Ti<sub>2</sub>Cr<sub>2</sub>AlN<sub>3</sub> (P6<sub>3</sub>mc, hexagonal) was studied in DFT-PBE, where its average DOS within approximately ±0.4 eV of the Fermi level equals 0.469 states/eV per atom, its spin polarisation near the Fermi level equals 14.74 % and its maximum spin magnetic moment on a single atom equals 2.270 μB.
Within DFT (LDA), HfSSe (P3m1, trigonal) (+1.5% [1-100]/[11-20] shear strain) is found to have a lowest optical phonon frequency at Γ (imaginary shown as negative) of 108.8 cm^-1.
NiSi (F-43m, cubic) (under 12 GPa pressure) was studied in DFT-PBEsol (remark: without LO-TO splitting), where its highest Γ-point phonon frequency equals 436 cm^-1. When NiSi (Pnma) is measured, the highest zone-centre phonon is 398 cm⁻¹ (film, Raman scattering at room temperature).
Within DFT-PBE, Mn<sub>3</sub>OsSi<sub>3</sub> (Pnma, orthorhombic) is found to have a mean atomic volume of 13.6 Å³/atom.
Within DFT-PBE, Ho<sub>2</sub>Y<sub>2</sub>Ni<sub>9</sub>Ge<sub>5</sub> (R-3m, rhombohedral) is found to have a mean atomic volume of 15.3 Å³/atom.
An atomically thin sheet of WSeS was studied in HSE06@PBE, where its theoretical direct band gap equals 2.178 eV.
MgZnSe<sub>2</sub> (Cm, monoclinic) (uniaxially strained by +2.4% along [001]) was studied in DFT-PBE, where its conduction-band effective mass equals 0.14 m_0.
In<sub>5</sub>BN<sub>6</sub> (P3m1, trigonal) was studied in DFT-PBEsol, where its density equals 6.609 g/cm3, its mean nearest-neighbor separation equals 2.007 Å, its lattice parameter a equals 3.415 Å, its unit cell dimension c equals 16.64 Å and its average of the 4 shortest interatomic distances from the In site equals 2.130 Å.
Sc<sub>3</sub>C<sub>2</sub>F (P-3m1, trigonal) was studied in DFT-r2SCAN, where its mean atomic volume equals 13.2 Å³/atom.
Within PET-MAD-S 1.6 (machine-learned potential), HfZr<sub>3</sub>TiN<sub>5</sub> (Cm, monoclinic) is found to have a shear modulus (VRH average) of 134.2 GPa, a Young's modulus (Voigt–Reuss–Hill average) of 332.9 GPa, a VRH Poisson's ratio of 0.240, a v<sub>L</sub> (polycrystal) of 6.929 km/s, a polycrystalline transverse sound velocity of 4.053 km/s and an elastic Debye temperature θ<sub>D</sub> of 591.4 K.
Within MACE-MPA-0 (machine-learned potential), ScBAs<sub>2</sub> (P3m1, trigonal) (remark: doubtful: it relaxed to a cell whose proportions differ from the given one's by over 8%) is found to have a mean atomic volume of 18.9 Å³/atom.
Within DFT-PBEsol, Li<sub>8</sub>GeO<sub>6</sub> (R-3, rhombohedral) (+1.6% biaxial strain parallel to (0001)) is found to have a (0001) out-of-plane strain of -0.953 %.
ZnTi2P2Cl2 (Cm) was studied in DFT-r2SCAN (remark: doubtful: it includes the strain energy of another functional's geometry), where its ΔE<sub>f</sub> equals -0.97 eV atom⁻¹.
wurtzite AlSb (-1.5% biaxial strain parallel to (0001)) was studied in GW (G₀W₀@LDA), where its theoretical energy band gap equals 1.36 eV. Measurements on unstrained AlSb (zincblende, F-43m) find a band gap of 1.6 eV (0 K).
Within DFT-PBEsol, Mg<sub>2</sub>ZnSn<sub>2</sub> (P2/c, monoclinic) is found to have a ΔE<sub>f</sub> of -0.01 eV atom⁻¹.
Within BLYP, IrPd<sub>2</sub>Au<sub>3</sub> (C2/m, monoclinic) (-2.4% biaxial strain parallel to (100)) is found to have an average DOS within approximately ±0.2 eV of the Fermi level of 0.919 states/eV per atom and a mean in-plane normal stress in the tension-positive convention of -3.736 GPa.